{"formula": "GeTe", "sg": "R3m", "case": "polar rhombohedral structure, in uniaxial strain normal to (0001), lateral lattice held", "xc": "DFT-r2SCAN", "remark": "on a coarse k-mesh that may miss the band edges", "energy gap E_g at the strain of maximum r2SCAN stress [eV]": 0.74}
{"formula": "SiC", "sg": "P6_3mc", "case": "wurtzite, uniaxial tension along [0001], all other stress components relaxed", "xc": "HSE06 on r2SCAN geometries", "remark": "on a coarse k-mesh that may miss the band edges", "energy gap E_g at the strain of maximum r2SCAN stress [eV]": 3.18}
{"formula": "ZrN", "sg": "Fm-3m", "case": "freestanding [111]-oriented nanowire, 0.62 nm in diameter,, Zr10N10 per period, 20 atoms in total", "measured": "undoped ZrN (Fm-3m): band gap 0 eV (a metal, no gap)", "xc": "PBEsol on rescaled r2SCAN geometries", "calculated electronic band gap [eV]": 0.12}
{"formula": "BeTe", "sg": "F-43m", "case": "cleavage on the (111) plane, cut between atomic planes 2.45 Å apart, with Be outermost on one side and Te on the other", "xc": "DFT-r2SCAN", "remark": "on a k-mesh that may miss the band edges", "calculated E_g with the two halves rigidly pulled apart by 1.05 Å [eV]": 1.25, "calculated E_g with the two halves rigidly pulled apart by 1.4 Å [eV]": 0.68, "calculated E_g with the two halves rigidly pulled apart by 1.9 Å [eV]": 0.00, "calculated E_g with the two halves rigidly pulled apart by 2.6 Å [eV]": 0.00, "calculated E_g with the two halves rigidly pulled apart by 3.6 Å [eV]": 0.00}
{"formula": "GaSe", "sg": "P6_3/mmc", "case": "cleavage along the (0001) plane, β-GaS-type structure, cleaved across a 3.31 Å interplanar gap, Se-terminated on both faces", "xc": "r2SCAN+rVV10", "remark": "on a k-mesh that may miss the band edges", "calculated E_g with the two halves rigidly pulled apart by 1.4 Å [eV]": 1.81, "calculated E_g with the two halves rigidly pulled apart by 1.9 Å [eV]": 1.88, "calculated E_g with the two halves rigidly pulled apart by 2.6 Å [eV]": 1.94, "calculated E_g with the two halves rigidly pulled apart by 3.6 Å [eV]": 1.99}
{"formula": "ZrO2", "sg": "P21/c", "case": "baddeleyite structure, axes a < b < c, β = 99°, in shear on (110) along [001], other stresses relaxed", "xc": "DFT-r2SCAN", "remark": "on a k-mesh that may miss the band edges", "calculated energy gap E_g at a shearing strain of 0% [eV]": 4.14, "calculated energy gap E_g at a shearing strain of 1.4% [eV]": 4.17, "calculated energy gap E_g at a shearing strain of 3.5% [eV]": 4.22, "calculated energy gap E_g at a shearing strain of 7% [eV]": 4.32, "calculated energy gap E_g at a shearing strain of 8.8% [eV]": 4.32, "calculated energy gap E_g at a shearing strain of 10.5% [eV]": 4.28}
{"formula": "AlN", "sg": "P6_3mc", "case": "cleavage along the (11-22) plane, wurtzite, corrugated cut with the two sides interlocking by 0.31 Å, Al-terminated on one side and N-terminated on the other", "xc": "DFT-r2SCAN", "remark": "this cut was chosen for its relaxed work, and a flat one may break fewer bonds; on a k-mesh that may miss the band edges", "calculated E_g with the two halves rigidly pulled apart by 1.05 Å [eV]": 2.22, "calculated E_g with the two halves rigidly pulled apart by 1.4 Å [eV]": 1.27, "calculated E_g with the two halves rigidly pulled apart by 1.9 Å [eV]": 0.40, "calculated E_g with the two halves rigidly pulled apart by 2.6 Å [eV]": 0.04, "calculated E_g with the two halves rigidly pulled apart by 3.6 Å [eV]": 0.00}